MnFeAs in P-62m / r2SCAN / incompressibility: 84 GPa
B4PF9 in Pnma / r2SCAN / incompressibility: 7 GPa
Na3Pd20P6 in Fm-3m, (100) surface / r2SCAN / surface formation energy: 1.35 J m-2
K2PbBe2F8 in R-3m / r2SCAN+rVV10 / ΔEf: -3.26 eV/atom
Ga2SiSe in I-42d, carbon in an interstitial position (C_i) / r2SCAN, against HSE06's band edges / donor energy level below the bottom of the conduction band: 0.89 eV / energy of the defect's acceptor level (E_VBM = 0): 0.93 eV / depth of the deepest CTL from the closest band edge: 0.87 eV
β-tantalum in P42/mnm / r2SCAN / elongation of the Wulff shape: 1 / equilibrium crystal shape (ECS) flatness: 1.02 / surface area fraction of the dominant form on the equilibrium crystal shape: 27 % / average surface energy of the equilibrium crystal shape: 2.80 J m-2 / ΔEf (5 nm particle): 0.387 eV/atom / sphericity of the equilibrium crystal shape: 0.97; vs measured: Ta (Im-3m): mean surface energy 2.5 J/m² (at the melting point)
Ba3Fe2TiO8 in Ama2 / r2SCAN+U / calculated density: 5.78 g/cm³ / signed distance to the hull of all other phases (positive above): 29 meV atom⁻¹
Ta4MoC4(001) slab in I4/m / the study of adsorption in BEEF-vdW (on RPBE's structures) / standard deviation of the hydrogen adsorption energy over the BEEF-vdW ensemble: 0.08 eV
Y3Rh2Si3 in Cmcm / r2SCAN / G-modulus: 69 GPa / modulus of elasticity: 172 GPa
SmHf2N3 in I4/mmm / r2SCAN / cell volume per atom: 13.0 Å3/atom
alpha-titanium silicon carbide / PBEsol / G-modulus: 151 GPa / modulus of elasticity: 360 GPa; vs measured: shear modulus 133 GPa (approximate), Young's modulus 343 GPa (300 K, resonant ultrasound spectroscopy)
HfZrAg2Ga2(11-20) slab in P-6m2 / r2SCAN / surface formation energy: 1.62 J m-2
Pt6AlGe in I-42m / r2SCAN / cell volume per atom: 15.0 Å3/atom
Fe13Ge3 in Pm-3m / r2SCAN / largest local moment: 2.88 μ_B / saturation magnetisation μ_0M_s: 2.03 T / abs((N_↑ − N_↓)/(N_↑ + N_↓)) at EF: 48 % / energy of the lowest non-ferromagnetic order relative to the ferromagnetic state: 100 meV per magnetic atom
Al4C2SeS in I-4, nitrogen substituting for sulfur (NS) / r2SCAN, against HSE06's band edges / energy of the defect's acceptor level (E_VBM = 0): 0.45 eV / depth of the deepest CTL from the closest band edge: 0.45 eV
PaMnSi2 in Cmcm / r2SCAN+rVV10 / incompressibility: 120 GPa
Sr3MgAu3 in C2/m / r2SCAN / ΔEf: -0.72 eV/atom
BaGe3O4 in P-62c / r2SCAN / incompressibility: 44 GPa
Mn3CoB4 in Pm, (101) surface / r2SCAN (remark: on the Co side of (101), next to Co and Mn) / r²SCAN co-adsorption energy of adjacent H2O fragments: -2.37 eV
V2SiO5(001) slab in I41/amd / r2SCAN (remark: may be polar) / surface formation energy: 2.21 J m-2
BABF in P63/m / r2SCAN / calculated electronic band gap: 7.21 eV; vs measured: BaAl(BO3)F2 (P-62c): optical gap 7.52 eV (UV absorption edge)
Sc3In2Te6 in C2/m / r2SCAN / calculated density: 5.41 g/cm³ / signed distance to the hull of all other phases (positive above): 45 meV atom⁻¹ / energy of cohesion: 3.84 eV/atom / density of states at the Fermi level: 0.29 per eV per atom
CdZn4Te5 in P3m1, thallium substituting for zinc (TlZn) / r2SCAN+rVV10, against HSE06's band edges / donor energy level below the bottom of the conduction band: 1.06 eV / energy of the defect's acceptor level (E_VBM = 0): 0.80 eV / depth of the deepest CTL from the closest band edge: 0.80 eV
Ge4SiS6 in Cc / r2SCAN+rVV10 / acceptor ionisation energy in the hydrogen-like model: 118.3 meV / orbit radius of an acceptor-bound hole in the hydrogenic model: 4.7 Å / hydrogenic donor ionization energy ED: 99.8 meV / donor Bohr radius: 5.5 Å / effective static dielectric constant seen by a point charge: 13.4
Sm2MgPdO6 in P21/c, potassium substituting for samarium (KSm) / r2SCAN, against HSE06's band edges (remark: 4f levels left out) / depth of the deepest CTL from the closest band edge: 0.85 eV
Sr2CrMoO6(010) slab in C2/m / r2SCAN+U / energy change upon CO adsorption on a metal or metalloid ion: -1.16 eV
ScNi2Ge in Fm-3m / r2SCAN / incompressibility: 153 GPa
cesium tellurate(100) slab in Pnma / r2SCAN+rVV10 / surface formation energy: 0.34 J m-2
Mg2Ag5Sn(112) slab in P4/mmm / r2SCAN (remark: on (112), O next to Mg, H to Ag) / r2SCAN E_act for surface dissociation of H2O (gas-phase initial state): 0.35 eV / Ea(H2O* dissociation, r2SCAN): 1.03 eV / energy of the H2O dissociation transition state with the r2SCAN functional: 0.35 eV
Lu2MgS4 in Pnma / r2SCAN / calculated density: 5.45 g/cm³ / signed distance to the hull of all other phases (positive above): 77 meV atom⁻¹ / energy of cohesion: 5.22 eV/atom
YF3 in Immm / r2SCAN / cell volume per atom: 14.9 Å3/atom; vs measured: YF3 (Pnma): volume 11.96 Å³/atom (diffraction)
Y2NiIn8 in P4/mmm / r2SCAN / calculated density: 7.57 g/cm³ / signed distance to the hull of all other phases (positive above): -2 meV atom⁻¹ / energy of cohesion: 3.36 eV/atom / density of states at the Fermi level: 0.38 per eV per atom